According to PET-MAD-S 1.6 (machine-learned potential), wurtzite InN (P63mc) (at 1.5 GPa) (remark: without LO-TO splitting) has a highest Γ-point phonon frequency of 579 cm⁻¹. Measurements on InN (F-43m) find a highest zone-centre phonon of 457 cm⁻¹ (film, Raman scattering).

According to r²SCAN, zinc-blende HgSe (F-43m) (+4.5% biaxial strain in the (001) plane) (remark: without LO-TO splitting) has a highest Γ-point phonon frequency of 115 cm⁻¹. When unstrained HgSe (F-43m) is measured, the highest zone-centre phonon is 133 cm⁻¹ (90 K, Raman scattering).

At the GFN1-xTB (tight binding) level, Pb1 Si5 Sn2 (Cmm2) (remark: without LO-TO splitting) shows a highest Γ-point phonon frequency of 438 cm⁻¹.

At the SevenNet-0 (machine-learned potential) level, Cu1 Pd1 Sn2 (Pnnm) (remark: without LO-TO splitting) shows a highest Γ-point phonon frequency of 208 cm⁻¹.

According to Tersoff (force field), ordered Ge0.875Si0.125 (Pmm2) (-1.5% (100) biaxial strain) (remark: without LO-TO splitting) has a highest Γ-point phonon frequency of 439 cm⁻¹.

At the GGA-PBE level, Hf1 Li1 (P-6m2) (remark: without LO-TO splitting) shows a highest Γ-point phonon frequency of 321 cm⁻¹.

At the rev-vdW-DF2 level, ordered AlP0.5Sb0.5 (P-4m2) (-1.2% [100] uniaxial strain) (remark: without LO-TO splitting) shows a highest Γ-point phonon frequency of 380 cm⁻¹.

At the SevenNet-0+D3(BJ) (machine-learned potential) level, Al2 La1 Lu1 O6 (Pm) (remark: without LO-TO splitting) shows a highest Γ-point phonon frequency of 860 cm⁻¹.

According to GGA-PBE, ordered YSc0.5In0.5N2 (Pmmm) (remark: without LO-TO splitting) has a highest Γ-point phonon frequency of 573 cm⁻¹.

At the PW91 level, NiAl2 (I4/mmm) (+6.75% shear strain between [001] and [100]) (remark: without LO-TO splitting) shows a highest Γ-point phonon frequency of 447 cm⁻¹.

At the GGA-PBE level, Hg1 Pb1 S1 Se1 (Pmm2) (remark: without LO-TO splitting) shows a highest Γ-point phonon frequency of 200 cm⁻¹.

According to PET-MAD-S 1.6 (machine-learned potential), Hf1 N5 Nb2 Zr2 (R3m) (remark: without LO-TO splitting) has a highest Γ-point phonon frequency of 531 cm⁻¹.

At the r²SCAN level, NiAs-type AlP (P63/mmc) (+0.5% biaxial strain in the (0001) plane) (remark: without LO-TO splitting) shows a highest Γ-point phonon frequency of 457 cm⁻¹.

According to GGA-PBEsol, Y2Sc5GaN8 (P4/mmm) (remark: without LO-TO splitting) has a highest Γ-point phonon frequency of 631 cm⁻¹.

At the PET-OMAD-S (machine-learned potential) level, a sheet of ordered W0.5Mo0.5S2 (-1% in-plane biaxial strain) (remark: without LO-TO splitting) shows a highest Γ-point phonon frequency of 454 cm⁻¹.

At the PET-OMat-S (machine-learned potential) level, Al3Nb3As8 (P-6) (remark: without LO-TO splitting) shows a highest Γ-point phonon frequency of 346 cm⁻¹.